Formula & Space group & System & measured & Theory & Remark & Result \\
\hline
Sc2TiNbAg4 & Pmm2 & - & - & r2SCAN meta-GGA & - & atomic volume 18.5 Å³ per atom \\
Al$_{6}$PAs$_{5}$ & P3m1 & - & - & HSE06@PBE & - & calculated direct band gap 2.917 eV \\
hexagonal diamond Si & P63/mmc & +0.5% biaxial strain in the (10-10) plane & unstrained Si (4-layer polytype, P63/mmc): highest zone-centre phonon = 516 cm⁻¹ (powder, Raman at room temperature) & DFT (PBE) & without LO-TO splitting & ω$_{max}$(Γ) 495 1/cm \\
ordered Sn$_{0.5}$Si$_{0.5}$O$_{2}$ & P2 & under biaxial strain of +2.4% in the (010) plane & - & r2SCAN meta-GGA & - & m$_{e}$* 0.49 mₑ \\
CaSnHf2O6 & P4/mmm & - & - & DFT (PBEsol) & - & atomic volume 13.6 Å³ per atom \\
Ru$_{2}$Co$_{3}$Ni$_{3}$ & P$\bar{4}$m2 & - & - & DFT (PBE) & - & net magnetic moment μ 0.90 μB per atom \\
Cr$_{11}$MnAsP$_{6}$ & Pm & - & - & DFT (PBE) & - & formation energy -0.34 eV per atom \\
AuO$_{2}$ & Fm$\bar{3}$m & - & - & r2SCAN meta-GGA & - & N(E) within ~0.2 eV of E$_{F}$ 0.780 states/eV per atom; mean Fermi velocity ⟨v$_{F}$⟩ 3.438 10⁵ m/s \\
2H-MoTe$_{2}$ & P6$_{3}$/mmc & - & - & DFT-LDA & - & wavenumber of the lowest-lying optical phonon at the Brillouin zone centre (negative if imaginary) 28.45 1/cm \\
IrPtO$_{4}$ & P$\bar{3}$m1 & under biaxial strain of +0.8% in the (0001) plane & - & PBE+D3(BJ) & - & atomic volume 12.0 Å³ per atom \\
AlI$_{3}$ & - & 2D slab & - & DFT (PBE) & - & electron affinity χ 3.80 eV \\
Pb2FeNbO6 & P4/mmm & -2% uniaxial strain along [001] & - & DFT (PBE) & not the ground state & net magnetic moment μ 0.39 μB per atom \\
ZrCoBi & F$\bar{4}$3m & under uniaxial strain of +1.5% in the [110] direction & - & PET-OMAD-S (machine-learned potential) & without LO-TO splitting & ω$_{max}$(Γ) 220 1/cm \\
LaSi$_{2}$TaO$_{8}$ & I$\bar{4}$m2 & under 7.5 GPa pressure & - & r2SCAN meta-GGA & - & calculated E$_{gap}$ 3.51 eV \\
KLiTa$_{2}$O$_{6}$ & R3 & - & - & DFT (PBEsol) & - & atomic volume 12.3 Å³ per atom \\
Zn$_{3}$S$_{2}$Se & P6$_{3}$mc & - & - & PBEsol+D3(BJ) & - & formation energy -0.77 eV per atom \\
NaCrSe$_{2}$ & R$\bar{3}$m & - & - & DFT (PBE) & - & formation energy -0.81 eV per atom \\
MgHgSeTe & R3m & - & - & MACE-MPA-0 (machine-learned potential) & - & atomic volume 32.3 Å³ per atom \\
ordered MgS$_{0.5}$Se$_{0.5}$ & Cm & - & - & DFT (PBEsol) & - & formation energy -1.31 eV per atom \\
AlBNAs & P3m1 & - & - & rev-vdW-DF2 & without LO-TO splitting & ω$_{max}$(Γ) 1067 1/cm \\
Hf$_{2}$TiS$_{6}$ & - & 2D slab, strained +0.75% along both in-plane axes & - & DFT (PBEsol) & - & ionization energy 6.17 eV \\
LiNbO$_{3}$ & P4/mbm & - & - & MACE-MPA-0 (machine-learned potential) & - & energy relative to the R3c phase 111.6 meV/atom \\
Li$_{8}$S$_{3}$O & Pm$\bar{3}$m & (001)-plane biaxial strain: +2.25%, cell clamped out of plane & - & DFT (PBEsol) & - & calculated direct band gap 2.815 eV \\
SnWO5 & I4mm & on the lattice of TiWO5 & - & DFT (PBEsol) & - & calculated direct band gap 2.776 eV \\